DFT results

- AlB3N4 in P-4m2, -2.25% isotropic strain within the (100) plane: MACE-MPA-0 (machine-learned potential) strain-induced change in total energy 16.48 meV per atom, average in-plane normal stress (+ tensile, − compressive) -17.40 GPa
- Cs3RbBr4 in Pm-3m: DFT-PBE theoretical energy band gap 4.2 eV
- IrCu in P4/mmm: DFT-PBE lowest optical phonon frequency at Γ (imaginary shown as negative) 161.7 cm^-1
- cubic Li3Bi: PET-OMAD-S (machine-learned potential) bulk modulus K 28 GPa
- D022 TiAl3: PET-OMAD-S (machine-learned potential) volume per atom 16 A^3/atom
- rock-salt PbS: DFT-PBEsol volume per atom 26 A^3/atom [lab value: volume 25.86 Å³/atom (120 K, diffraction)]
- alpha-Al, -0.5% isotropic strain within the (110) plane: DFT-PBE theoretical energy band gap 0.0 eV [lab value: unstrained Al (Fm-3m): band gap 0 eV (a metal, no gap)]
- CaF2 in Fm-3m, +0.5% axial strain in the [001] direction: PBE+D3 strain-induced change in total energy 0.148 meV per atom, uniaxial stress (+ tensile, − compressive) 0.683 GPa
- hexagonal close-packed Lu, P = 0.5 GPa: DFT-PBEsol a 3.435 angstrom, length of lattice vector c 5.335 angstrom, ρ 10.66 g/cc, mean nearest-neighbour (NN) spacing 3.324 angstrom, shortest Lu nearest-neighbour distance 3.324 angstrom, longest Lu–neighbour distance in the first coordination sphere 3.435 angstrom [lab value: Lu (hexagonal, P63/mmc) at ambient pressure: density 9.84 g/cm³ (298 K); Lu (α, hcp, P63/mmc) at ambient pressure: a = 3.503, c = 5.551 Å]
- MgCdTe2 in P3m1: PET-OMAD-S (machine-learned potential) (remark: without LO-TO splitting) ω_max(Γ) 262 cm^-1
- Zn4SeS3 in P-43m: PET-OMAD-S (machine-learned potential) bulk modulus K 72 GPa
- MoIr in P-3m1: DFT-PBE E_form -0.1 eV atom⁻¹